Computed values

As measured, O2Te (P41212) has an optical gap of 3.69 eV (from a Tauc plot for an indirect gap, at room temperature, by diffuse reflectance, on a powder). When γ-O$_2$Te is calculated with hybrid DFT (HSE06), the theoretical band gap is 4.25 eV.
We ran hybrid DFT (HSE06) on the (11-20) surface plane of Ca$_2$Mg$_6$Y (space group P6/mmm, hexagonal) (film thickness 13.6 Å) and found that its theoretical band gap is 0.00 eV.
We ran hybrid DFT (HSE06) on the (0 0 1) surface plane of AsCrTe (space group P2$_1$3, cubic) (film thickness 6.3 Å) (remark: doubtful: the k-points may have missed a band edge, or a crossing of bands) and found that its theoretical band gap is 0.84 eV.
We ran hybrid DFT (HSE06) on the (10-10) surface plane of AlAs$_3$In$_2$ (space group P6$_3$mc, hexagonal) (film thickness 10.9 Å) and found that its theoretical band gap is 1.42 eV.
We ran DFT (r2SCAN) on PdTe$_8$TiZr$_2$ (space group Pm, monoclinic) and found that its theoretical band gap is 0.00 eV.
When bulk IrSiY (Pnma) is measured, the band gap is 0 eV (a metal, no gap). When the (0 1 0) surface plane of IrSiY (space group Pnma, orthorhombic) (film thickness 6.3 Å) is calculated with r2SCAN+SOC, the theoretical band gap is 0.00 eV.
When CrMo$_2$N$_2$Nb (space group P4mm, tetragonal) is calculated with hybrid DFT (HSE06) (remark: doubtful), the theoretical band gap is 0.00 eV.
When CoOsV$_2$ (space group P4/mmm, tetragonal) is calculated with hybrid DFT (HSE06), the theoretical band gap is 0.00 eV.
When a two-dimensional crystal of S$_4$Se$_4$Sn$_3$Ta (space group Pm, monoclinic) (N = 3 layers) is calculated with N12, the theoretical band gap is 0.00 eV.
When NbRu$_5$Si$_4$ (space group P4/mmm, tetragonal) is calculated with optB88-vdW, the theoretical band gap is 0.00 eV.
When a (0001) slab of Co$_4$Fe (roughly 8 Å in thickness, a {111} face of the cubic parent, outermost cobalt substituted with platinum) is calculated with DFT (PBEsol), the theoretical band gap is 0.00 eV.
When the (001) surface of Ca4Mg (space group I4/m) (10.0 Å film) is calculated with DFT (r2SCAN), the theoretical band gap is 0.00 eV.